Computed values

PBEsol gives Pt2Ni (Immm) (spins alternating (001) planes) a density of states within about 0.4 eV of the Fermi level of 1.701 states/eV per atom, a largest spin moment on one atom of 0.388 μB and an energy relative to the ferromagnetic start of 16.73 meV per Ni atom.
r2SCAN predicts that CuAg3Br8 (R-3m, #166) has an energy of formation of -0.34 eV per atom.
SevenNet-0 (machine-learned potential) predicts that IrAl3Mo12 (Fm-3, #202) has a shear modulus (Hill average) of 79.56 GPa, a Young's modulus (Hill average) of 214.4 GPa, an elastic constant C11 of 381.1 GPa, an elastic constant C12 of 161.8 GPa, an elastic constant C44 of 64.03 GPa and a Poisson's ratio (Hill average) of 0.348.
LAK predicts that Al5Zn3Sr2 (P-4m2, #115) ((110) in-plane biaxial strain of +3%, no out-of-plane cell relaxation) (remark: doubtful) has a density of states within about 0.2 eV of the Fermi level of 0.340 states/eV per atom.
LDA gives chalcopyrite-type ZnSiP2 ((001)-plane biaxial strain: +1.6%) a mean electron mass of 0.37 electron masses. When unstrained ZnSiP2 (I-42d) is measured, the electron mass is 0.11 m_e.
MACE-MPA-0 (machine-learned potential) predicts that La4AlSiNO8 (P21/c) has a lowest optical phonon at the zone centre (negative if imaginary) of 67.35 cm⁻¹.
PET-OMat-S (machine-learned potential) predicts that AlZr5C2 (P-6m2, #187) has an energy of formation of -0.58 eV per atom.
r2SCAN predicts that Ga3As2Sb (P-3m1, #164) has a volume of 20.5 Å³ per atom.
DD-RSH-CAM gives LiNbO3-type TiMgO3 (R3c, #161) (+2.25% strain along the [1-100] axis, no transverse cell relaxation) a theoretical smallest direct gap of 6.811 eV. As measured, unstrained TiMgO3 (R-3) has a band gap of 3.7 eV (298 K).
r2SCAN gives Ag6SrAs2 (P4/mmm, #123) (external pressure of 6 GPa) a density of states within about 0.2 eV of the Fermi level of 0.320 states/eV per atom.
LDA gives Ga2Pt4TaSc (P-6m2, #187) (external pressure of 6 GPa) a density of states within about 0.2 eV of the Fermi level of 0.447 states/eV per atom.
PET-OMat-S (machine-learned potential) predicts that GaCoOsZr (F-43m, #216) (fixed ZrFeCoGa cell) has a longitudinal speed of sound in a polycrystal of 5.727 km/s, a transverse speed of sound in a polycrystal of 2.801 km/s and an elastic Debye temperature of 390.6 K.
LDA predicts that Cd2HgSSe2 (P-3m1) has a volume of 20.9 Å³ per atom.
PBEsol+DMFT gives InAl2Co4Mn (Pmmm, #47) a largest lasting moment of a d shell in the paramagnet of 3.357 μB and a largest instantaneous moment of a d shell of 3.557 μB.
WC predicts that In5Pd8Ni (Amm2, #38) has a density of states within about 0.4 eV of the Fermi level of 0.470 states/eV per atom.
r2SCAN+D3(BJ) predicts that WSe2 (P-6m2, #187) (external pressure of 4 GPa) has a hole mass (harmonic mean over directions) of 0.999 m_e. In experiments on WSe2 (1H monolayer, P63/mmc), the hole mass is 0.4 m_e (monolayer, doped, scanning SET compressibility).
optB88-vdW predicts that C10H2I2O2S2 (P2_1/c, #14) has a mean electron mass of 2.88 electron masses.
r2SCAN predicts that FeRbCl3 (Pm-3m, #221) has a transverse speed of sound in a polycrystal of 2.531 km/s and an elastic Debye temperature of 290.6 K.
PBEsol gives Al3Fe2RhTa3 (P-62m, #189) a volume of 14.4 Å³ per atom.
B1WC gives C6FI2N3O6 (C2) (+2% uniaxial strain along [001]) a theoretical band gap of 3.20 eV.
PBEsol predicts that Hg2Cu9Ge (P4/mmm, #123) has a lowest optical phonon at the zone centre (negative if imaginary) of 62.67 cm⁻¹.
WC gives Cu3LaO4 (Pm-3n, #223) (external pressure of 8 GPa) a density of states within about 0.4 eV of the Fermi level of 0.391 states/eV per atom.
BEEF-vdW gives Os3YB2 (P6/mmm, #191) a volume of 13.5 Å³ per atom.
r2SCANh gives C5H5Cl3Ti (P2_1/m, #11) (external pressure of 1.5 GPa) a theoretical smallest direct gap of 3.615 eV.